Simulation summary

When PbPd3 (Pm-3m) is measured, the volume is 16.16 Å³/atom (diffraction). r2SCAN meta-GGA gives zvyagintsevite (PbPd₃) a cell volume per atom of 16.9 A^3/atom.